* PtSnS4 (Imma, no. 74), same cell size and shape as SnPtSe4: HSE12s calculated VBM–CBM gap 1.82 eV
* C10H9NO2 (P21, no. 4), at a pressure of 1 GPa: HSE06+D3(BJ) calculated VBM–CBM gap 3.77 eV
* Co4MnTe6 (R-3, no. 148), -1% biaxial strain parallel to (0001): r²SCAN (remark: not the ground state) calculated VBM–CBM gap 0.00 eV
* KCsGe2As2 (P3m1, no. 156): SCAN0 calculated VBM–CBM gap 1.24 eV
* CdInAlSe4 (I-4), on the lattice of MgInAlSe4: GGA-PBEsol calculated VBM–CBM gap 1.34 eV
* Zr3O (R-3c), +3% biaxial strain in the (11-20) plane: HSE calculated VBM–CBM gap 0.00 eV
* wurtzite indium nitride (P63mc, no. 186), [11-20], [1-100] shear strain component = +4.5%: HSE calculated VBM–CBM gap 0.63 eV; vs experiment: unstrained InN (P63mc): band gap 0.7 eV (photoluminescence)
* Sc2GeO4 (Fd-3m), at 4 GPa: optB88-vdW calculated VBM–CBM gap 1.94 eV